3R-AgCrO2: calculated and measured properties

### Lattice constant a
| source | value | notes |
|---|---|---|
| GGA-PBEsol | 2.846 Å | calculated |
| r2SCAN meta-GGA | 2.995 Å | calculated |
| expt. | 2.983 Å | 295 K, powder XRD |
| expt. | 2.985 Å | diffraction |
| expt. | 2.984 Å | delafossite, quoted from earlier experiment |

### Direct gap
| source | value | notes |
|---|---|---|
| r2SCAN meta-GGA | 1.77 eV | calculated |
| GW (G0W0@r²SCAN) | 2.76 eV | calculated |
| r²SCAN+U+rVV10 | 2.06 eV | calculated |
| GGA-PBE | 1.03 eV | calculated |
| HSE06 hybrid DFT | 3.08 eV | calculated |
| r²SCAN+rVV10 | 1.77 eV | calculated |
| r²SCAN+U | 2.53 eV | calculated |
| expt. | 2.9 eV | smallest direct gap, powder, diffuse reflectance |

### Density
| source | value | notes |
|---|---|---|
| GGA-PBE | 6.57 g/cm³ | calculated |
| r2SCAN meta-GGA | 6.7 g/cm³ | calculated |
| r²SCAN+rVV10 | 6.78 g/cm³ | calculated |
| r²SCAN+U+rVV10 | 6.74 g/cm³ | calculated |
| GGA-PBEsol | 6.528 g/cm³ | calculated |
| r²SCAN+U | 6.63 g/cm³ | calculated |
| expt. | 6850 kg/m³, or 6.85 g/cm³ | - |
| expt. | 6.63 g/cm³ | delafossite type |